formula  symmetry  system  experimental value  functional  remark  result
Ti4SnSb  P-6m2, no. 187  SL with (m, n) = (1, 1)  -  SevenNet-0 (machine-learned potential)  -  bulk modulus 113 GPa
ordered Ta2In0.5Ga0.5  C2/m, no. 12  -  -  DFT (r2SCAN)  -  V/N 18.1 Å^3/atom
FeNi4  I4/m  -  -  MEAM (force field)  -  elastic tensor component C44 114.5 GPa; ω_max(Γ) of the simulation cell 281.1 cm^-1; ν_VRH 0.300; longitudinal sound velocity v_l (polycrystalline) 5.824 km/s; S-wave velocity of the polycrystalline material 3.115 km/s; elastic Debye temperature θ_D 463.0 K
Mg2Cd4S4TeSe  Cm, no. 8  -  -  PET-OMat-S (machine-learned potential)  -  formation enthalpy -0.82 eV/atom
ordered Ta1.5Nb1.5Te  R-3, no. 148  SL with (m, n) = (2, 2)  -  DFT (PBEsol)  -  formation enthalpy -0.11 eV/atom
Zn4S2SeTe  I-4, no. 82  -  -  revTPSS  -  theoretical band gap 1.58 eV
MgHfNbC  P2/c, no. 13  SL with (m, n) = (2, 2)  -  DFT (PBEsol)  -  V/N 16.6 Å^3/atom
LaRhBC  P4/nmm, no. 129  -  -  TM  -  electronic density of states near the Fermi level (within about 0.4 eV) 0.636 states/eV per atom
Fe2CuCo2NiCd2  P-4m2, no. 115  -  -  DFT (PBEsol)  -  V/N 12.8 Å^3/atom
SrCaPd2Ga  P2, no. 3  SL with (m, n) = (2, 2)  -  HSEsol  -  theoretical band gap 0.00 eV
Co2PtPdCuSi  P-4m2, no. 115  SL with (m, n) = (2, 2)  -  MACE-MPA-0 (machine-learned potential)  -  bulk modulus 136 GPa
ZrTa3AlSn  Aem2, no. 39  SL with (m, n) = (1, 1)  -  LAK  doubtful: it includes the strain energy of another functional's geometry  formation enthalpy -0.04 eV/atom
alpha-MoB  -  -  volume = 10.23 Å³/atom (diffraction)  MACE-MPA-0 (machine-learned potential)  -  V/N 10.4 Å^3/atom
SiP  -  sheet, two layers, turned 180°, P over a hollow  -  DFT (LDA)  -  valence band maximum below the vacuum level 5.43 eV
PdTeSe  P3m1, no. 156  SL with (m, n) = (1, 1)  -  r2SCAN+D3(BJ)+SOC  -  V/N 21.9 Å^3/atom
LaYScGaC  Pmmm, no. 47  SL with (m, n) = (1, 1)  -  PBEsol+SOC  -  electronic density of states near the Fermi level (within about 0.4 eV) 0.599 states/eV per atom